DFT results

Task: estimate the DFT-PBE result for hexagonal Cu2LaMg [P63/mmc, No. 194].
Answer: shear modulus G 20 GPa and Young's modulus E 54 GPa

Q: What does r²SCAN+U+rVV10 give for rhombohedral CoI12Sc7 [R-3, No. 148]?
A: The volume per atom is 32.3 Å³ per atom.

Experiment gives Br2Mn (CdI2 type, P-3m1) a cohesive energy of 209.4 kcal/mol, or 3.027 eV per atom. Experiment gives Br2Mn (hexagonal, P-3m1) a density of 4.38 g/cm³.
Q: What does r²SCAN+rVV10 give for monoclinic Br2Mn [P2/m, No. 10]?
A: The D_calc is 4.64 g/cm^3, the formation energy with respect to competing phases is 31 meV atom⁻¹ and the E_coh is 3.33 eV atom⁻¹.

Task: estimate the DFT-r2SCAN result for orthorhombic HgNa4Tl [Fmmm, No. 69].
Answer: computed band gap 0.00 eV

Q: What does DFT-r2SCAN give for Na6Si2O6(O2) [P1]?
A: The volume per atom is 12.2 Å³ per atom.

Q: What does r²SCAN+U give for Cs3Co2TaO8 [P-3m1]?
A: The net magnetic moment μ is 0.00 Bohr magnetons per atom.

Task: estimate the r²SCAN+U result for rhombohedral Cd2F15Ni3 [R3, No. 146].
Answer: volume per atom 12.2 Å³ per atom

Experimentally, CrO6Ta2 (P42/mnm) has a volume of 11.64 Å³/atom (diffraction).
Q: What does DFT-PBE give for trirutile CrO6Ta2 [P42/mnm, No. 136]?
A: The volume per atom is 11.5 Å³ per atom.

Task: estimate the r²SCAN+rVV10 with independent particles and HSE06's gap result for K2NiI6 [P4/mnc] (gap: HSE06, wavelength: 589, thickness: 500).
Answer: high-frequency dielectric constant ε∞ in the independent-particle approximation 12.26

Task: estimate the DFT-r2SCAN result for C15 Co2Ta.
Answer: μ_0M (r2SCAN) 0.95 T

Task: estimate the DFT-r2SCAN result for tetragonal BiEu2O2 [I4/mmm, No. 139].
Answer: net magnetic moment μ 2.51 Bohr magnetons per atom

Q: What does DFT-r2SCAN give for monoclinic LaN4NaOs [P21, No. 4]?
A: The volume per atom is 19.3 Å³ per atom.

Task: estimate the r²SCAN, under hydrostatic pressure result for triclinic B3Ca2H13 [P1, No. 1].
Answer: bulk modulus under hydrostatic pressure 15 GPa

As measured, BeF4K2 (Pnma) has a volume of 14.41 Å³/atom (diffraction).
Q: What does DFT-r2SCAN give for orthorhombic BeF4K2 [Fddd, No. 70]?
A: The volume per atom is 16.0 Å³ per atom.

As measured, Cs2Zn3S4 (Ibam) has a density of 4.22 g/cm³ (Cs2Mn3S4 type, directly measured density).
Task: estimate the DFT-PBE result for Cs2Zn3S4 [Ibam].
Answer: D_calc 4.09 g/cm^3, formation energy with respect to competing phases -28 meV atom⁻¹ and E_coh 2.87 eV atom⁻¹

Task: estimate the r²SCAN+rVV10 result for hexagonal AsLaPt [P63/mmc, No. 194].
Answer: formation energy per atom -1.47 eV atom⁻¹

Task: estimate the r²SCAN+rVV10 result for monoclinic Be2CsNaO3 [Cm, No. 8].
Answer: formation energy per atom -2.30 eV atom⁻¹

Task: estimate the DFT-r2SCAN result for AuAsF6 [R-3m].
Answer: net magnetic moment μ 0.00 Bohr magnetons per atom

Task: estimate the DFT-PBE result for rhombohedral AlLi7Si2 [R-3m, No. 166].
Answer: formation energy per atom -0.24 eV atom⁻¹

Q: What does DFT-HSE06 give for orthorhombic F6GeZn [Pnn2, No. 34]?
A: The volume per atom is 13.5 Å³ per atom.

Task: estimate the r²SCAN+rVV10 result for La5C2I9 [Iba2].
Answer: formation energy per atom -1.52 eV atom⁻¹

Q: What does DFT-r2SCAN give for orthorhombic Cu2FeS4Si [Pmn21, No. 31]?
A: The net magnetic moment μ is 0.00 Bohr magnetons per atom.

Task: estimate the DFT-r2SCAN result for La2Ir2In [P4/mbm].
Answer: shear modulus G 30 GPa and Young's modulus E 81 GPa

Task: estimate the DFT-r2SCAN result for tetragonal Cs2F5Ni [P4/mmm, No. 123].
Answer: net magnetic moment μ 0.00 Bohr magnetons per atom